Ba3Cd2Sb4 (C2/m, monoclinic)
functional: r²SCAN
formation energy per atom: -1.0 eV/atom

Hg2CdTe3 (Imm2)
functional: r2SCAN with independent particles and HSE06's gap, at long wavelengths
zero-frequency birefringence at the independent-particle level: 0.028
static refractive index in the independent-particle approximation: 3.23

Al2GdPd5(114) (I4/mmm, tetragonal)
functional: r²SCAN
E_surf: 1.5 J/m²

CeRbTe2 (R-3m, rhombohedral)
functional: r2SCAN+rVV10
magnetization M: 0.0 μB per atom

Fe8Al2Ge (C2/m)
functional: r²SCAN
formation energy per atom: -0.1 eV/atom

NiAs-type iron monoantimonide
functional: r²SCAN
B_0: 72 GPa

rhombohedral C60 polymer (carbon)
functional: r2SCAN+rVV10
phonon mean free path at which the normalized cumulative κ_L reaches 0.5 (BTE with r2SCAN, T = 300 K): 824.1 nm
average lattice thermal conductivity κ_L at 300 K without isotope scattering (Boltzmann transport equation, r2SCAN): 145.66 W m⁻¹ K⁻¹
four-phonon scattering rate of heat-carrying phonons normalized to their total rate at 300 K (Boltzmann equation, r2SCAN functional): 1.0 %

LiNbO3-type FeInO3
functional: r²SCAN
ρ: 6.43 g/cc
energy relative to competing phases: 48 meV per atom
cohesive energy (E_coh): 4.84 eV/atom

Mo3Nb3SiSn (R3, rhombohedral)
functional: Ziman's formula (on r2SCAN's electron-phonon coupling, with PBEsol's spin-orbit correction)
phonon-limited TCR at 300 K (r2SCAN, including any SOC correction): 0.377 % per K

antifluorite Na2S (Fm-3m)
functional: r2SCAN+rVV10
formation energy per atom: -1.3 eV/atom
experiment: formation enthalpy -373.2 kJ/mol, or -1.289 eV/atom (298 K)

Zn3BeSe4 (P-43m)
functional: r²SCAN
a-axis lattice thermal conductivity at 300 K (r2SCAN, phonon BTE): 15.97 W m⁻¹ K⁻¹
κ_ph(300 K) parallel to b from the Peierls–Boltzmann equation at the r²SCAN level: 15.97 W m⁻¹ K⁻¹
c-axis lattice thermal conductivity at 300 K from the Boltzmann transport equation with r2SCAN: 15.97 W m⁻¹ K⁻¹
phonon mean free path at which the normalized cumulative κ_L reaches 0.5 (BTE with r2SCAN, T = 300 K): 125.0 nm
average lattice thermal conductivity κ_L at 300 K without isotope scattering (Boltzmann transport equation, r2SCAN): 17.23 W m⁻¹ K⁻¹
four-phonon scattering rate of heat-carrying phonons normalized to their total rate at 300 K (Boltzmann equation, r2SCAN functional): 13.3 %

Cd2S3Zn (Cmc21, orthorhombic)
functional: G0W0@r2SCAN
calculated difference between the direct and fundamental G0W0 band gaps without excitonic effects: 0.00 eV

O5Ti2V (Cmcm, orthorhombic)
functional: r²SCAN
ρ: 4.11 g/cc
energy relative to competing phases: 25 meV per atom
cohesive energy (E_coh): 6.62 eV/atom
total DOS at the Fermi energy: 0.19 per eV per atom

La3NSn (Pm-3m, cubic)
functional: r²SCAN
shear modulus: 44 GPa
modulus of elasticity in tension: 111 GPa

Mg7Tl2(0001) (P-31m, trigonal)
functional: r²SCAN
E_surf: 0.5 J/m²

O7Sn2Sr3 (Cmcm, orthorhombic)
functional: r2SCAN with the gap of HSE06, with independent particles
largest principal refractive index in the long-wavelength limit: 1.89
Wemple–DiDomenico oscillator energy: 9.9 eV

BiSc4Te3 (R-3m, rhombohedral)
functional: r2SCAN, for the best-conducting or the mean polarisation
remark: above a zero of ε1 at 1.28 eV that is too damped to count
lowest plasmon energy for the electric field along the most conductive direction or averaged over directions: 16.24 eV

Cd4Te5Zn(312) (I-4, tetragonal)
functional: r²SCAN
E_surf: 0.3 J/m²

Cd5TeS4 (I-4), temperature: 600, bands: hse06, carriers: electrons, doping: 19
functional: strained cells' levels (r2SCAN, without spin-orbit coupling)
electron DP constant: 4.2 eV

La4Te3 (Cmmm, orthorhombic)
functional: r²SCAN
magnetization M: 0.0 μB per atom

MgSb2Te4 (R-3m, rhombohedral)
functional: rev-vdW-DF2
magnetization M: 0.0 μB per atom

HgMgP4SiSn(100) (I-4, tetragonal)
functional: r²SCAN
E_surf: 0.9 J/m²

PKU-5 (Al4B6O15)
functional: r2SCAN, of the electrons alone, at long wavelengths
birefringence magnitude: 0.060
optical refractive index: 1.607

CrTaO4 (chromium(III) tantalate) (C2/m, monoclinic)
functional: r2SCAN+U
calculated minimum direct energy gap: 2.61 eV
calculated band gap in the presence of spin-orbit coupling: 2.61 eV
experiment: CrTaO4 (alloy, P42/mnm): band gap 2.82 eV (UV-vis diffuse reflectance)